Within PET-MAD-S 1.6 (machine-learned potential), Sc2InN3 (space group P-3m1) is found to have a shear modulus (Hill average) of 129.2 GPa, a Young's modulus (Hill average) of 317.0 GPa, an elastic constant C11 of 394.6 GPa, an elastic constant C12 of 101.7 GPa, an elastic constant C13 of 88.50 GPa and an elastic constant C33 of 395.4 GPa.
Within LDA+U, fluorite CdF$_{2}$ is found to have a shear modulus (Hill average) of 36.23 GPa, a Young's modulus (Hill average) of 99.31 GPa, an elastic constant C11 of 203.7 GPa, an elastic constant C12 of 89.64 GPa and an elastic constant C44 of 26.52 GPa. Experimentally, it has a shear modulus of 33.01 GPa (fluorite, 295 K, Hill average of single-crystal constants, ultrasonic pulse), a C11 of 182.7 GPa (fluorite, single crystal, 300 K, ultrasonic), a C12 of 66.2 GPa (fluorite, single crystal, 295 K) and a C44 of 21.75 GPa.
monoclinic InSc$_{3}$Y$_{4}$N$_{8}$ (space group #10) was studied in PET-MAD-S 1.6 (machine-learned potential), where its shear modulus (Hill average) equals 118.7 GPa, its Young's modulus (Hill average) equals 287.3 GPa, its Poisson's ratio (Hill average) equals 0.210, its longitudinal speed of sound in a polycrystal equals 7.561 km/s, its transverse speed of sound in a polycrystal equals 4.579 km/s and its elastic Debye temperature equals 638.3 K.
rock-salt ScP (space group #225) was studied in PET-OMAD-S (machine-learned potential), where its shear modulus (Hill average) equals 60.15 GPa, its Young's modulus (Hill average) equals 150.1 GPa, its elastic constant C11 equals 239.3 GPa, its elastic constant C12 equals 28.78 GPa, its elastic constant C44 equals 40.60 GPa and its Poisson's ratio (Hill average) equals 0.247.
Within PET-OMat-S (machine-learned potential), MgCu2-type SrAl2 (space group Fd-3m) is found to have a shear modulus (Hill average) of 45.14 GPa, a Young's modulus (Hill average) of 103.0 GPa, an elastic constant C11 of 98.68 GPa, an elastic constant C12 of 22.22 GPa, an elastic constant C44 of 50.43 GPa and a Poisson's ratio (Hill average) of 0.140.
Within CHGNet 0.3.0 (machine-learned potential), Cu2Ni3SbO8 (space group R-3m) is found to have a shear modulus (Hill average) of 18.20 GPa, a Young's modulus (Hill average) of 51.62 GPa, an elastic constant C11 of 131.4 GPa, an elastic constant C12 of 88.06 GPa, an elastic constant C13 of 83.94 GPa and an elastic constant C33 of 173.1 GPa.
trigonal Pb$_{3}$Si (space group #156) was studied in PET-MAD-S 1.6 (machine-learned potential), where its shear modulus (Hill average) equals 13.22 GPa, its Young's modulus (Hill average) equals 35.51 GPa, its elastic constant C11 equals 55.93 GPa, its elastic constant C12 equals 29.59 GPa, its elastic constant C13 equals 27.02 GPa and its elastic constant C33 equals 60.72 GPa.
In2GaSb2As (space group Cm) was studied in PET-MAD-S 1.6 (machine-learned potential), where its shear modulus (Hill average) equals 25.60 GPa, its Young's modulus (Hill average) equals 65.24 GPa, its Poisson's ratio (Hill average) equals 0.274, its Vickers hardness (empirical estimate) equals 3.866 GPa, its longitudinal speed of sound in a polycrystal equals 3.837 km/s and its transverse speed of sound in a polycrystal equals 2.140 km/s.
Li2TaSbO6 (space group P4/m) was studied in MACE-MPA-0 (machine-learned potential), where its shear modulus (Hill average) equals 97.40 GPa, its Young's modulus (Hill average) equals 239.2 GPa, its elastic constant C11 equals 239.2 GPa, its elastic constant C12 equals 114.8 GPa, its elastic constant C13 equals 56.42 GPa and its elastic constant C33 equals 397.1 GPa.
Within PET-OMAD-S (machine-learned potential), orthorhombic AgNaCl$_{2}$ (space group #38) is found to have a shear modulus (Hill average) of 7.26 GPa and a Young's modulus (Hill average) of 20.28 GPa.
trigonal GaInCu$_{2}$O$_{4}$ (space group #164) was studied in GGA-PBE, where its shear modulus (Hill average) equals 41.74 GPa, its Young's modulus (Hill average) equals 113.1 GPa, its elastic constant C11 equals 170.6 GPa, its elastic constant C12 equals 78.71 GPa and its elastic constant C13 equals 95.55 GPa.
Within PET-OMAD-S (machine-learned potential), cubic GaSb (space group #216) (in the unit cell of InSb) is found to have a shear modulus (Hill average) of 23.50 GPa, a Young's modulus (Hill average) of 52.31 GPa, an elastic constant C11 of 48.16 GPa, an elastic constant C12 of 9.71 GPa, an elastic constant C44 of 26.88 GPa and a Poisson's ratio (Hill average) of 0.113. In the lab, unstrained GaSb (cubic, F-43m) shows a Young's modulus of 76 GPa (298 K). In the lab, unstrained GaSb (sphalerite, F-43m) shows a Poisson's ratio of 0.3. In the lab, unstrained GaSb (zincblende, F-43m) shows a shear modulus of 35.4 GPa (isotropic polycrystal average).
tetragonal In$_{4}$La$_{3}$Cl (space group #140) was studied in PET-OMat-S (machine-learned potential), where its shear modulus (Hill average) equals 32.03 GPa, its Young's modulus (Hill average) equals 79.13 GPa, its elastic constant C11 equals 92.71 GPa, its elastic constant C12 equals 18.83 GPa, its elastic constant C13 equals 33.49 GPa and its elastic constant C33 equals 92.59 GPa.
Within PET-MAD-S 1.6 (machine-learned potential), monoclinic InSc$_{5}$N$_{6}$ (space group #12) is found to have a shear modulus (Hill average) of 142.7 GPa and a Young's modulus (Hill average) of 341.8 GPa.
Within LDA, tetragonal Hg$_{3}$SeTe$_{2}$ (space group #119) (in the unit cell of Cd$_{3}$SeTe$_{2}$) is found to have a shear modulus (Hill average) of 12.94 GPa, a Young's modulus (Hill average) of 36.30 GPa, an elastic constant C11 of 85.88 GPa, an elastic constant C33 of 70.10 GPa, an elastic constant C44 of 19.29 GPa and a transverse speed of sound in a polycrystal of 1.248 km/s.
Within PET-OMat-S (machine-learned potential), tetragonal Ni$_{3}$Co$_{3}$Cd$_{2}$C$_{2}$ (space group #115) is found to have a shear modulus (Hill average) of 72.44 GPa, a Young's modulus (Hill average) of 193.0 GPa, an elastic constant C11 of 317.1 GPa, an elastic constant C12 of 130.3 GPa, an elastic constant C13 of 128.5 GPa and an elastic constant C33 of 315.2 GPa.